Computed values

According to HSE06, Ba2ZnSb2 (Ibam) has a volume per atom of 36.1 A^3/atom. When it is measured, the volume is 35.37 Å³/atom (200 K, diffraction).

According to r2SCAN+rVV10, Cu3In2GaSe6 (C2) has a net spin moment of 0.00 μB per atom.

At the r²SCAN level, Sc₂LiO₃ (Cmmm) shows a formation energy of -3.21 eV per atom.

According to HSEsol, Ba3SeO6 (R-3) has a computed smallest direct band-gap energy Eg,dir of 4.96 eV, a computed fundamental gap including spin–orbit effects of 4.95 eV, a theoretical density of 6.39 g/cm^3 and a formation energy ΔEcp relative to the most competing phases of -19 meV atom⁻¹.

At the r²SCAN level, an Ag₄SrSi₂(150) slab (Cmmm) shows a surface energy per unit area of 0.90 J/m2.

According to r²SCAN, SnGa₂MgN₄ (Pmn2₁) has a B0 of 162 GPa.

At the HSE06 level, rock-salt PbSe (Fm-3m) shows a volume per atom of 29.4 A^3/atom. As measured, it has a volume of 28.67 Å³/atom (298 K, diffraction).

At the r²SCAN level, PbHg2O4 (C2/m) shows a net spin moment of 0.00 μB per atom.

According to r²SCAN, Pd₅Si₂ (C2/c) has a volume per atom of 14.7 A^3/atom.

At the r2SCAN+rVV10 level, ilmenite-type TlSbO₃ shows a theoretical density of 7.21 g/cm^3, a formation energy ΔEcp relative to the most competing phases of -82 meV atom⁻¹ and an E_coh of 4.17 eV per atom.

At the r2SCAN+rVV10 level, BeHgS₂ (Pna2₁) shows a net spin moment of 0.00 μB per atom.

According to HSE06, on the structure from r2SCAN+U, of the electrons alone, at long wavelengths, MnMg₂F₆ (P4₂/mnm) has a birefringence magnitude of 0.020 and a real part of the refractive index of 1.427.

At the r2SCAN+U level, MoAlO₃ (P2₁/m) shows a phonon mean free path at 50% cumulative lattice thermal conductivity at 300 K (BTE, r2SCAN+U) of 114.9 nm, a four-phonon scattering fraction for heat-carrying modes at 300 K from the Boltzmann transport equation with r2SCAN+U of 3.8 % and a relative increase in r²SCAN+U κph at T = 300 K with isotope scattering switched off of 5.2 %.

At the r²SCAN level, SnPu₂ (P6₃/mmc) shows a computed band-gap energy of 0.00 eV.

At the r2SCAN+rVV10 level, SrSn3Te4 (R-3m) (no spin) shows a volume per atom of 33.2 A^3/atom.

According to r²SCAN, Ga₄GeS₄ (Pa3̄) has a net spin moment of 0.00 μB per atom.